Computed values

According to rSCAN, SiGe₄C₃ (space group I-42m) (+1.5% (100) biaxial strain) has a volume per atom of 14.3 Å³ per atom.
At the vdW-DF3-opt1 level, Ag₂CuGa₂ (space group I4mm) shows a volume per atom of 15.6 Å³ per atom.
According to r2SCAN, V₃PbC (space group Cmcm) has a volume per atom of 14.3 Å³ per atom.
At the r²SCAN+D3(BJ) level, TaPt₂S₂Se₄ (space group P3m1) (-1% [11-20] uniaxial strain) shows a volume per atom of 21.2 Å³ per atom.
According to r²SCAN+D3(BJ)-ATM, C₄H₆N₂O₄ (space group P-1) (at p = 1 GPa) has a volume per atom of 8.3 Å³ per atom. When C4H6N2O4 (P-1) at ambient pressure is measured, the volume is 9.08 Å³/atom (150 K, diffraction).
At the r2SCAN level, ordered Sn₀.₃₇₅Ge₀.₂₅Si₀.₃₇₅ (space group P3m1) (at p = 1 GPa) shows a volume per atom of 25.5 Å³ per atom.
According to HSE06, SrO₂ (space group I4/mmm) has a volume per atom of 14.1 Å³ per atom. When it is measured, the volume is 13.76 Å³/atom (diffraction).
According to PBEsol, V3W2 (space group R-3m) has a volume per atom of 14.0 Å³ per atom.